Simulation summary

formula & symmetry & case & method & remark & result & lab value \\
\hline
SrTiO$_3$ (STO) & R$\bar{3}$ & (10$\bar{1}$0) in-plane biaxial strain of +1.5% & r²SCAN & - & lowest Γ-point phonon frequency excluding acoustic modes (imaginary reported as negative) 128.7 cm^-1; ε$_∞$ (isotropic average) 4.267; direction-averaged n(0) 2.066 & unstrained SrTiO3 (cubic perovskite, Pm-3m): electronic permittivity = 5.1 (single crystal, ellipsometry); unstrained SrTiO3 (cubic, Pm-3m): refractive index = 2.38 (at 656.3 nm) \\
Cu$_4$IrMg$_2$Pt & I4/mmm & - & HSE06 & without LO-TO splitting & highest optical phonon frequency at Γ 318 cm^-1 & - \\